Computed values

TiTe2, 2D slab / PBE / DOS near EF (about ±0.2 eV) 0.475 states/eV per atom
MoSnS3Se (P3m1), at the lattice parameters of VSnS3Se / LDA (remark: doubtful) / DOS near EF (about ±0.2 eV) 0.192 states/eV per atom
SnGe (P63/mmc) / LDA / DOS near EF (about ±0.2 eV) 0.509 states/eV per atom / avg. Fermi velocity vF 9.962 10⁵ m/s / energy difference ΔE with respect to the P2/c phase 54.51 meV per atom
ordered SnS1.5Se0.5 (P3m1), pressurized to 1.5 GPa / LDA (remark: doubtful) / DOS near EF (about ±0.2 eV) 0.284 states/eV per atom
CrCS (Pmn21), uniaxially strained by -1.5% along [001] / LDA / DOS near EF (about ±0.2 eV) 0.635 states/eV per atom
FePb2TaO6 (Pmm2) / PBE / DOS near EF (about ±0.2 eV) 0.235 states/eV per atom / spin polarisation of the electronic states near the Fermi level -53.02 % / largest local magnetic moment (spin contribution) 3.626 μ_B [experimental value: FePb2TaO6 (alloy, R3m): ordered moment = 3.08 μB (for Fe, 10 K, neutron powder diffraction)]
Sb4Bi3I3 (C2/m) / PBE / DOS near EF (about ±0.2 eV) 0.618 states/eV per atom
Ti2Ag (I4/mmm), pressurized to 1.5 GPa / PBE+D2 / DOS near EF (about ±0.2 eV) 0.719 states/eV per atom / avg. Fermi velocity vF 3.280 10⁵ m/s